Simulation summary

Calculations on ScTaIr2 [P42/mmc, tetragonal] with PBE yield a volume of 16.6 Å^3/atom.

Calculations on α-ruthenium tetraphosphide with r2SCAN+rVV10 yield a volume of 15.4 Å^3/atom. In the lab, RuP4 (P-1) shows a volume of 15.44 Å³/atom (diffraction).

Calculations on V7Os5Be4 [P2, monoclinic] with r²SCAN yield a volume of 12.2 Å^3/atom.

Calculations on RbKGe2Cl6 [R3, rhombohedral] with r2SCAN+rVV10 yield a volume of 29.1 Å^3/atom.

With r²SCAN, we obtain for KLuO2 [P63/mmc] a volume of 15.2 Å^3/atom.

Calculations on Cs3Ge5H [P63/mmc] with r2SCAN+rVV10 yield a volume of 36.7 Å^3/atom.

Calculations on In2TeS [Cm, monoclinic] with r2SCAN+rVV10 yield a volume of 31.6 Å^3/atom.

Calculations on MnZnAs [P4/nmm] with r²SCAN yield a volume of 16.4 Å^3/atom.

With PBEsol, we obtain for CrNpO6 [P42/m, tetragonal] a volume of 20.0 Å^3/atom.

With r²SCAN, we obtain for InAl4As5 [I-4] a volume of 23.9 Å^3/atom.

Calculations on TcBe2 [P63/mmc] with r²SCAN yield a volume of 9.7 Å^3/atom.

With HSEsol, we obtain for Tl2AuInS4 [I4/mcm, tetragonal] a volume of 24.7 Å^3/atom.

Calculations on MnTi3O6 [P1, triclinic] with r2SCAN+U yield a volume of 10.8 Å^3/atom.

With HSEsol, we obtain for K2CuAuCl6 [C2/m] a volume of 27.4 Å^3/atom.

Calculations on barium titanium sulfide [P63/mmc, hexagonal] with r²SCAN yield a volume of 23.0 Å^3/atom.

With HSE06, we obtain for Li2Mg(CO3)2 [R3, rhombohedral] (NSP calculation) a volume of 9.5 Å^3/atom.

With r2SCAN+U, we obtain for Mg2FeSnO6 [R3, rhombohedral] a volume of 10.6 Å^3/atom.

Calculations on RbHg3 [R-3m] with r²SCAN yield a volume of 33.0 Å^3/atom.

Calculations on CaCdI4 [Cm] with r2SCAN+rVV10 yield a volume of 47.3 Å^3/atom.

Calculations on NaCuMnS2 [P3m1, trigonal] with PBE yield a volume of 18.3 Å^3/atom.

Calculations on Na2Al2Ti3O9 [P-3m1, trigonal] (NSP calculation) with r²SCAN yield a volume of 12.3 Å^3/atom.

With r2SCAN+U, we obtain for Co3O2(BO3) [P2/m, monoclinic] a volume of 9.4 Å^3/atom. As measured, Co3O2(BO3) (Pbam) has a volume of 9.17 Å³/atom (diffraction).

With PBE, we obtain for Pu3Ru2Pb [P4/mmm, tetragonal] a volume of 22.3 Å^3/atom.

Calculations on Rb3NaSn4 [Cmcm, orthorhombic] with PBE yield a volume of 41.3 Å^3/atom.